Calculated properties

* SnFe<sub>4</sub>Hf<sub>2</sub>C (space group P4/mmm): PET-OMat-S (machine-learned potential) V/N 13.1 Å^3/atom
* SnGeSe<sub>4</sub> (space group P2/m), +1.5% (100) biaxial strain: DFT-LDA V/N 22.8 Å^3/atom
* 8H-ZnS (space group P63mc), +0.8% biaxial strain in the (0001) plane: PET-OMAD-S (machine-learned potential) V/N 19.4 Å^3/atom; vs measured: unstrained ZnS (8-layer polytype, P63mc): volume = 19.71 Å³/atom (diffraction)
* FeTiSr<sub>3</sub>O<sub>6</sub> (space group R-3c): PBE+U V/N 13.9 Å^3/atom
* NaInO (space group P4/mmm): DFT (PBEsol) V/N 16.6 Å^3/atom
* Ge<sub>3</sub>Si (space group R3m), -3% (10-10) biaxial strain: DFT (PBEsol) V/N 21.5 Å^3/atom
* potassium chromium disulfide (KCrS<sub>2</sub>) (space group R-3m): DFT (PBE) V/N 20.6 Å^3/atom; vs measured: volume = 19.99 Å³/atom (diffraction)
* CdI2-type nickel(IV) oxide, +1% (0001) biaxial strain: DFT-LDA V/N 9.0 Å^3/atom
* V<sub>2</sub>ZnCdO<sub>7</sub> (space group C2): DFT-LDA V/N 12.3 Å^3/atom
* NbScCa<sub>2</sub>O<sub>6</sub> (space group P4/mmm): DFT (PBEsol) V/N 12.7 Å^3/atom
* TaNbW2C4 (space group P2/m), -0.5% biaxial strain in the (100) plane: DFT (r2SCAN) V/N 10.7 Å^3/atom
* Zr<sub>2</sub>PbBaO<sub>6</sub> (space group Amm2), under an applied pressure of 6 GPa: DFT (r2SCAN) V/N 14.3 Å^3/atom
* VLaLiO<sub>4</sub> (space group P4/nmm), magnetic moments reversed on every other (100) plane: DFT (PBE) V/N 12.0 Å^3/atom
* wurtzite gallium(III) phosphide: GFN1-xTB (tight binding) V/N 22.5 Å^3/atom; vs measured: GaP (F-43m): volume = 20.24 Å³/atom (diffraction)
* Sn<sub>2</sub>Hg<sub>4</sub>S<sub>5</sub>Te (space group P3m1): DFT (r2SCAN) V/N 23.1 Å^3/atom
* NiMnCoFe (space group Pmmm): DFT (PBEsol) V/N 10.4 Å^3/atom
* Zn<sub>3</sub>MnKF<sub>9</sub> (space group P-6c2): PBE+U V/N 18.6 Å^3/atom
* GeSiCSn (space group Pmm2), under an applied pressure of 8 GPa: DFT (r2SCAN) V/N 16.7 Å^3/atom
* In<sub>7</sub>P<sub>4</sub>As<sub>3</sub> (space group Cm): PBEsol+D3(BJ) V/N 26.2 Å^3/atom
* NiPtFeMn (space group Pmmm), +1.6% (010) biaxial strain: SevenNet-l3i5 (machine-learned potential) V/N 12.8 Å^3/atom
* stishovite (silicon dioxide) (space group P4<sub>2</sub>/mnm): DFT (PBE) V/N 8.0 Å^3/atom; vs measured: volume = 7.77 Å³/atom (300 K, diffraction)
* HfZr4NbN6 (space group Cm): PET-MAD-S 1.6 (machine-learned potential) V/N 11.9 Å^3/atom
* In<sub>4</sub>TeSe<sub>2</sub>S (space group P3m1): PBE+D3(BJ) V/N 29.9 Å^3/atom
* MnTiPb<sub>2</sub>O<sub>6</sub> (space group P4/mmm): PET-OMat-S (machine-learned potential) V/N 12.2 Å^3/atom